Simulation summary

Crystal; Space group; Case; Method; Remark; Result; expt.
1T-titanium diselenide; -; -; PBE+D3(BJ); doubtful; c-axis Drude plasma frequency 2.110 eV; plasma energy = 0.992 eV (single crystal, in the basal plane, 300 K, Drude-Lorentz fit to infrared reflectance)
C1 Cr1 Ti1; No. 160; at the lattice parameters of TiMoC; DFT-PBE; -; "c-axis Drude plasma frequency 3.040 eV; (ρλ)_avg over directions 12.30 10⁻¹⁶ Ω m²; in-plane ρλ product 11.45 10⁻¹⁶ Ω m²; c-axis resistivity scaling figure of merit (ρ0λ) 14.46 10⁻¹⁶ Ω m²"; -